crystal  space group  system  method  remark  result  experiment
Al₂HgSiO₆  P3̄m1, trigonal  -  rSCAN  -  m_h* (harmonic average over directions) 1.430 mₑ  -
epsilon-TiH2  I4/mmm  -  PBEsol  doubtful: it includes the strain energy of another functional's geometry  formation energy from the elements -0.6 eV per atom  formation enthalpy = -144 kJ/mol, or -0.499 eV per atom (the most negative of five values that differ by 15%)
VHfO₄  Cmmm, orthorhombic  -  PBE  -  cell volume per atom 11 A^3/atom  -
Ti₂HfBa₃O₉  P4/mmm, tetragonal  uniaxially strained by -1% along [001]  PBE  -  electron band mass 0.68 mₑ  -
InCsSeTe  Fmmm, orthorhombic  -  PBEsol  -  m_h* (harmonic average over directions) 0.484 mₑ  -
Ti4Nb2CN5  P-3m1  on the lattice of Hf4Nb2CN5  PW91  -  DOS within ~0.4 eV of E_F 0.427 states/eV per atom  -
SnGeTe2  P4/mmm  -  PET-OMat-S (machine-learned potential)  -  cell volume per atom 30 A^3/atom  -
Cr₂BaAs₂  I4/mmm, tetragonal  -  SevenNet-l3i5 (machine-learned potential)  doubtful: it relaxed to a cell whose proportions differ from the given one's by over 8%  formation energy from the elements -0.5 eV per atom  -
CoCl₂ (cobalt(II) chloride)  -  nanosheet, in-plane uniaxial ε = +1%, ⊥ shortest lattice translation  r2SCAN  -  ionisation energy 7.0 eV  -
FeAg₂GeTe₄  I4̄2m, tetragonal  -  PET-OMat-S (machine-learned potential)  not the ground state  cell volume per atom 26 A^3/atom  -
EuSnNAs  P3m1  -  SevenNet-0 (machine-learned potential)  -  G_H 5.09 GPa; Young's modulus E in the Hill approximation 14.78 GPa; second-order elastic constant C11 48.60 GPa; second-order elastic constant C12 43.56 GPa; second-order elastic constant C13 57.50 GPa; second-order elastic constant C33 128.7 GPa  -
ordered LaTa₀.₅Nb₀.₅O₄  C2, monoclinic  -  B3LYP  -  calculated energy band gap 5.6 eV  -
SnSi₅Ge₆  P3m1, trigonal  biaxially strained by -3% in the (0001) plane  PBEsol  -  lattice parameter along the a axis 3.843 angstrom; c lattice constant 19.99 angstrom; mass density 4.512 g/cm³; mean nearest-neighbour distance 2.383 angstrom; shortest bond length from Sn to its first coordination sphere 2.533 angstrom; longest center-to-vertex distance in the Sn coordination polyhedron 2.628 angstrom  -
Tl₂BC₂  I4/mmm, tetragonal  -  PET-MAD-S 1.6 (machine-learned potential)  without LO-TO splitting  highest optical phonon frequency at Γ 1493 cm-1  -
ordered InP₀.₅As₀.₅  R3m, rhombohedral  -  MS2  -  formation energy from the elements -0.2 eV per atom  -
3C-SiC  F-43m  +4.5% shear strain between [001] and [110]  PET-OMAD-S (machine-learned potential)  -  elastic strain energy 14.56 meV atom⁻¹; tangential stress 10.05 GPa  -
Pb₃Y  Pm3̄m, cubic  -  r²SCAN+SOC  -  Poisson's ratio (Hill) 0.396; longitudinal sound speed in the polycrystalline material 2.624 km/s; aggregate shear-wave velocity V_S 1.091 km/s; Debye temperature Θ_D from the average sound velocity 120.0 K  -
defect chalcopyrite zinc indium telluride  -  biaxially strained by -0.8% in the (001) plane  PBE  -  lattice parameter along the a axis 6.199 angstrom; c lattice constant 12.71 angstrom; mass density 5.476 g/cm³; mean nearest-neighbour distance 2.737 angstrom; shortest bond length from Te to its first coordination sphere 2.693 angstrom; longest center-to-vertex distance in the Te coordination polyhedron 2.851 angstrom  unstrained ZnIn2Te4 (defect chalcopyrite, I-4): a = 6.122, c = 12.24 Å (298 K), density = 5.83 g/cm³
1T-platinum ditelluride  -  -  rev-vdW-DF2  without LO-TO splitting  highest optical phonon frequency at Γ 164 cm-1  -
TlCsBr₃  Pm3̄m, cubic  -  LDA  -  DOS within ~0.2 eV of E_F 0.247 states/eV per atom  -
In₅Tl₄Co₄La₁₁  Cmmm, orthorhombic  -  PBE  -  cell volume per atom 28 A^3/atom  -
TaBaSe2  P-6m2  -  PET-OMAD-S (machine-learned potential)  -  wavenumber of the lowest-lying optical phonon at the Brillouin zone centre (negative if imaginary) -33.80 cm-1  -
RuPbO₄  Cmmm, orthorhombic  -  PBE  -  formation energy from the elements -0.8 eV per atom  -
cubic potassium bismuthide  -  -  SevenNet-l3i5 (machine-learned potential)  -  G_H 4.55 GPa; Young's modulus E in the Hill approximation 12.15 GPa; second-order elastic constant C11 13.35 GPa; second-order elastic constant C12 11.69 GPa; second-order elastic constant C44 11.50 GPa; Poisson's ratio (Hill) 0.335  -